## CoGa2Al6 (Immm), (001) surface plane, thickness t = 18.7 Å
GGA-PBEsol results
N(E) within ~0.2 eV of EF: 0.373 states/eV per atom

## Sc4PtAu2Zn (R-3m), Cu substituting for Pt, 1 in 4
r²SCAN results
lattice parameter along the a axis: 4.729 Å
c-axis length: 23.21 Å
avg. dopant–NN distance (8 neighbors): 2.872 Å
relative change in volume per atom: -0.276 %

## LaIrZn (Pnma), (001) surface plane, thickness t = 12.3 Å
optB88-vdW results
N(E) within ~0.2 eV of EF: 0.491 states/eV per atom

## Zn2SnSe4 (I-42m), neutral point defect V_{Sn}, 35-atom supercell
DD-PBE0 results
calculated width of the largest electronic gap close to EF: 2.220 eV
calculated occupied-unoccupied gap: 2.220 eV

## ZrTiO4 (C2/m), (001) surface plane, thickness t = 21.7 Å
GGA-PBEsol results
calculated minimum direct band gap: 2.811 eV
lab value: bulk ZrTiO4 (alloy, Pbcn): band gap = 3.65 eV (diffuse reflectance at room temperature)

## CoNiSi4 (Pmmn), (100) surface plane, thickness t = 5.6 Å
GGA-PBEsol results
remark: doubtful
N(E) within ~0.2 eV of EF: 0.493 states/eV per atom

## Li4NbFe3O12 (P2), neutral point defect Fe_{Li} (site 4 of 4), 40-atom cell, chemical potentials of the pure elements
r²SCAN+rVV10 results
remark: not the ground state; doubtful: it includes the strain energy of another functional's geometry
ΔEf: -0.5 eV

## Mg6In2N (Fm-3m)
PET-MAD-S 1.6 (machine-learned potential) results
G_VRH: 28.91 GPa
VRH-averaged elastic modulus E: 72.28 GPa
second-order elastic constant C11: 77.75 GPa
second-order elastic constant C12: 33.44 GPa
second-order elastic constant C44: 34.55 GPa
isotropic Poisson ratio (VRH): 0.250

## MoVSeTe3 (C2/m)
rVV10 results
average interlayer spacing: 6.839 Å

## Cd4MgZnS6 (P1)
PET-OMat-S (machine-learned potential) results
bulk elastic modulus: 56 GPa

## Zr3PtPd2Zn3 (P-62m)
GGA-PBEsol results
N(E) within ~0.2 eV of EF: 0.699 states/eV per atom

## Ta5Ru6Ni (Immm)
SevenNet-l3i5 (machine-learned potential) results
remark: doubtful: it relaxed to a cell whose proportions differ from the given one's by over 8%
enthalpy of formation: -0.3 eV atom⁻¹

## Cd4SnS5 (I4/mmm)
GGA-PBEsol results
remark: without LO-TO splitting
ω_max(Γ): 262 cm⁻¹

## Ga9TeSe5S3 (P3), distant dopant pair
HSE06+D3 results
remark: doubtful: the reference from which the result counts may be unsound
pair association energy (negative favors association): -0.027 eV

## ZrI4 (C2/c), neutral I vacancy (site 3 of 4), 40-atom cell, Zr-rich
r²SCAN+D3(BJ) results
ΔEf: 1.2 eV

## Y2Ti2Ga2B (C2/m)
r²SCAN+rVV10 results
enthalpy of formation: -0.4 eV atom⁻¹